DFT results

When SrHg3 (P63/mmc) is calculated with r2SCAN, the plasma energy is 5.3 eV, the root mean square Fermi speed is 0.75 ×10⁶ m/s, the states of both spins at Fermi level is 0.52 per eV per atom, the electron phonon coupling lambda is 0.98, the transport electron phonon coupling is 0.97 and the phonon energy below which half of the transport coupling lies is 4.2 meV.
When SnGa7Ba2 (P-4m2) is calculated with r2SCAN, the plasma energy is 5.1 eV, the root mean square Fermi speed is 1.00 ×10⁶ m/s, the states of both spins at Fermi level is 0.24 per eV per atom, the electron phonon coupling lambda is 0.39, the transport electron phonon coupling is 0.41 and the phonon energy below which half of the transport coupling lies is 11 meV.
When PtSi (Cmcm) is calculated with PBEsol + spin-orbit coupling, the plasma energy (a) is 3.3 eV, the plasma energy (b) is 2.2 eV and the plasma energy (c) is 3.4 eV. In experiments on PtSi (Pnma), the plasma energy is 3.69 eV (film, IR ellipsometry).
When Zn2ZrGe2 (Cmcm) is calculated with r2SCAN, the plasma energy (a) is 4.1 eV, the plasma energy (b) is 2.8 eV and the plasma energy (c) is 4.1 eV.
When skutterudite Ru4YP12 is calculated with r2SCAN, the plasma energy is 1.6 eV, the root mean square Fermi speed is 0.22 ×10⁶ m/s, the states of both spins at Fermi level is 0.32 per eV per atom, the electron phonon coupling lambda is 0.64, the transport electron phonon coupling is 0.69 and the phonon energy below which half of the transport coupling lies is 22 meV.
We ran PBEsol + spin-orbit coupling on U2Ti (P6/mmm) and found that its plasma energy is 3.3 eV, its root mean square Fermi speed is 0.22 ×10⁶ m/s, its states of both spins at Fermi level is 1.58 per eV per atom, its electron phonon coupling lambda is 0.58, its transport electron phonon coupling is 0.69 and its phonon energy below which half of the transport coupling lies is 8.7 meV.
We ran r2SCAN on Ta2MoRh (Fm-3m) and found that its plasma energy is 5.3 eV, its root mean square Fermi speed is 0.46 ×10⁶ m/s, its coupling weighted logarithmic mean phonon energy is 15 meV, its coupling weighted root mean square phonon energy is 16 meV, its lambda times mean square phonon energy is 200 meV² and its phonon energy below which half of lambda lies is 14 meV.
When VYB4 (Pbam) is calculated with PBEsol, the plasma energy is 1.8 eV, the root mean square Fermi speed is 0.27 ×10⁶ m/s, the states of both spins at Fermi level is 0.16 per eV per atom, the electron phonon coupling lambda is 0.13, the transport electron phonon coupling is 0.14 and the phonon energy below which half of the transport coupling lies is 44 meV.
We ran PBEsol + spin-orbit coupling on CrB-type TaB and found that its plasma energy is 4.5 eV, its root mean square Fermi speed is 0.66 ×10⁶ m/s, its states of both spins at Fermi level is 0.20 per eV per atom, its electron phonon coupling lambda is 0.23, its transport electron phonon coupling is 0.22 and its phonon energy below which half of the transport coupling lies is 23 meV.
When Zn2NiBa (Cmcm) is calculated with r2SCAN, the plasma energy is 4.1 eV, the root mean square Fermi speed is 0.51 ×10⁶ m/s, the states of both spins at Fermi level is 0.55 per eV per atom, the electron phonon coupling lambda is 0.46, the transport electron phonon coupling is 0.45 and the phonon energy below which half of the transport coupling lies is 11 meV.
When GaRu4Zr2Sc (R-3m) is calculated with r2SCAN, the plasma energy is 4.1 eV, the root mean square Fermi speed is 0.47 ×10⁶ m/s, the coupling weighted logarithmic mean phonon energy is 17 meV, the coupling weighted root mean square phonon energy is 20 meV, the lambda times mean square phonon energy is 93 meV² and the phonon energy below which half of lambda lies is 18 meV.
When EuSi2 (I41/amd) is calculated with PBEsol, the plasma energy (carriers by spin, each) is 1.8 eV, the states at Fermi level (carriers by spin, each) is 0.25 per eV per atom, the electron phonon coupling lambda (carriers by spin, each) is 0.22 and the transport electron phonon coupling (carriers by spin, each) is 0.23.
We ran PBEsol + spin-orbit coupling on InAuLa (P-62m) and found that its plasma energy (a) is 2.0 eV and its plasma energy (c) is 3.5 eV.
When CrB-type NbB is calculated with r2SCAN, the plasma energy (a) is 4.2 eV, the plasma energy (b) is 5.2 eV and the plasma energy (c) is 5.3 eV.
We ran PBEsol + spin-orbit coupling on FeB-type HfSi and found that its plasma energy (a) is 2.4 eV, its plasma energy (b) is 2.5 eV and its plasma energy (c) is 2.3 eV.
We ran r2SCAN on NiYGe3 (Cmmm) and found that its plasma energy (a) is 4.9 eV, its plasma energy (b) is 2.5 eV and its plasma energy (c) is 4.6 eV.
When Hf2C (Fd-3m) is calculated with r2SCAN, the plasma energy is 2.9 eV, the root mean square Fermi speed is 0.38 ×10⁶ m/s, the coupling weighted logarithmic mean phonon energy is 20 meV, the coupling weighted root mean square phonon energy is 36 meV, the lambda times mean square phonon energy is 230 meV² and the phonon energy below which half of lambda lies is 17 meV.
When V (Im-3m) is calculated with r2SCAN, the plasma energy is 8.2 eV, the root mean square Fermi speed is 0.46 ×10⁶ m/s, the states of both spins at Fermi level is 1.65 per eV per atom, the electron phonon coupling lambda is 1.75, the transport electron phonon coupling is 1.65 and the phonon energy below which half of the transport coupling lies is 20 meV. Measurements on it find a plasma energy of 5.16 eV (Drude fit by eye to infrared optical constants) and an electron–phonon coupling constant of 0.6 (empirical, from tunnelling or Tc measurements).
We ran r2SCAN on Ni2Si (Pmmn) and found that its plasma energy (a) is 4.5 eV, its plasma energy (b) is 5.2 eV and its plasma energy (c) is 2.9 eV. Experimentally, Ni2Si (Pnma) has a plasma energy of 2.4 eV (optical).
When Sc3As2Te (I4/mmm) is calculated with r2SCAN, the plasma energy (a) is 4.0 eV and the plasma energy (c) is 3.7 eV.
When AlV4C3 MAX phase is calculated with r2SCAN, the plasma energy is 2.5 eV, the root mean square Fermi speed is 0.26 ×10⁶ m/s, the coupling weighted logarithmic mean phonon energy is 37 meV, the coupling weighted root mean square phonon energy is 46 meV, the lambda times mean square phonon energy is 490 meV² and the phonon energy below which half of lambda lies is 34 meV.
We ran r2SCAN on spinel CuRh2S4 (Fd-3m) and found that its plasma energy is 1.9 eV, its root mean square Fermi speed is 0.18 ×10⁶ m/s, its coupling weighted logarithmic mean phonon energy is 16 meV, its coupling weighted root mean square phonon energy is 23 meV, its lambda times mean square phonon energy is 320 meV² and its phonon energy below which half of lambda lies is 15 meV.
When AlNbIr2 (P4/mmm) is calculated with PBEsol + spin-orbit coupling, the plasma energy (a) is 6.3 eV and the plasma energy (c) is 6.4 eV.
We ran PBEsol + spin-orbit coupling on GaCuPtNi (Pmmm) and found that its plasma energy is 3.7 eV, its root mean square Fermi speed is 0.48 ×10⁶ m/s, its coupling weighted logarithmic mean phonon energy is 14 meV, its coupling weighted root mean square phonon energy is 16 meV, its lambda times mean square phonon energy is 41 meV² and its phonon energy below which half of lambda lies is 14 meV.
We ran r2SCAN on SrIrGa6 (P4/mmm) and found that its plasma energy is 5.2 eV, its root mean square Fermi speed is 0.80 ×10⁶ m/s, its states of both spins at Fermi level is 0.32 per eV per atom, its electron phonon coupling lambda is 0.53, its transport electron phonon coupling is 0.53 and its phonon energy below which half of the transport coupling lies is 13 meV.
We ran r2SCAN on Al5MgY6 (Cmmm) and found that its plasma energy is 3.0 eV, its root mean square Fermi speed is 0.47 ×10⁶ m/s, its coupling weighted logarithmic mean phonon energy is 16 meV, its coupling weighted root mean square phonon energy is 20 meV, its lambda times mean square phonon energy is 76 meV² and its phonon energy below which half of lambda lies is 15 meV.
When Zn5Ca (P6/mmm) is calculated with r2SCAN, the plasma energy is 6.3 eV, the root mean square Fermi speed is 0.92 ×10⁶ m/s, the states of both spins at Fermi level is 0.31 per eV per atom, the electron phonon coupling lambda is 0.44, the transport electron phonon coupling is 0.42 and the phonon energy below which half of the transport coupling lies is 12 meV.
We ran r2SCAN on Ru4Al3B2 (P4/mmm) and found that its plasma energy (a) is 2.9 eV and its plasma energy (c) is 4.2 eV.
We ran PBEsol + spin-orbit coupling on BaPdSn3 (I4mm) and found that its plasma energy is 4.4 eV, its root mean square Fermi speed is 0.75 ×10⁶ m/s, its states of both spins at Fermi level is 0.35 per eV per atom, its electron phonon coupling lambda is 0.33, its transport electron phonon coupling is 0.33 and its phonon energy below which half of the transport coupling lies is 10 meV.
We ran r2SCAN on RhLaSi3 (I4mm) and found that its plasma energy (a) is 4.4 eV and its plasma energy (c) is 4.0 eV.
We ran PBEsol + spin-orbit coupling on Ta2Si (I4/mcm) and found that its plasma energy is 2.8 eV, its root mean square Fermi speed is 0.37 ×10⁶ m/s, its coupling weighted logarithmic mean phonon energy is 16 meV, its coupling weighted root mean square phonon energy is 20 meV, its lambda times mean square phonon energy is 99 meV² and its phonon energy below which half of lambda lies is 15 meV.
When Ag2Pd3Sr (P6/mmm) is calculated with r2SCAN, the plasma energy is 4.4 eV, the root mean square Fermi speed is 0.65 ×10⁶ m/s, the coupling weighted logarithmic mean phonon energy is 8.0 meV, the coupling weighted root mean square phonon energy is 10 meV, the lambda times mean square phonon energy is 24 meV² and the phonon energy below which half of lambda lies is 7.1 meV.